- hexagonal Hf5ZnSb3 in P63/mcm, indium on the antimony site (In_Sb), 16.7% In: PBEsol N(E) within ~0.4 eV of EF 0.504 states/eV per atom
- triclinic Mg4Sc4Sn4PN11 in P1, close pair: HSE06 (remark: doubtful: the cells may differ in a second way, such as a distortion that only some of them made, so their differences needn't come from the stated change) calculated widest gap in the density of states around EF 2.516 eV, calculated energy gap between occupied and unoccupied states 2.516 eV
- rock-salt YSe in Fm-3m: WC cell volume per atom 23.0 A^3/atom; vs lab value: volume 23.76 Å³/atom (diffraction)
- rhombohedral Cu7Al6 in R-3m: r2SCAN N(E) within ~0.4 eV of EF 0.272 states/eV per atom
- GaBNP, neutral nitrogen vacancy defect (Vac_N) in a sheet, 32-atom cell: HSE06 (remark: doubtful) valence band maximum below the vacuum level 4.40 eV
- tetragonal CaAgAsO4 (100) in I-4, 11.1 Å film: PBEsol average nearest-neighbor distance 1.851 angstrom, film thickness measured between the outermost atomic centers 10.98 angstrom, separation of the closest pair of atoms 1.691 angstrom
- PdAl in P213, Cu substituting for Pd, 1 in 16: PBEsol N(E) within ~0.4 eV of EF 0.219 states/eV per atom
- triclinic Pb5TeSe4 in P-1: HSE06 calculated E_gap 0.89 eV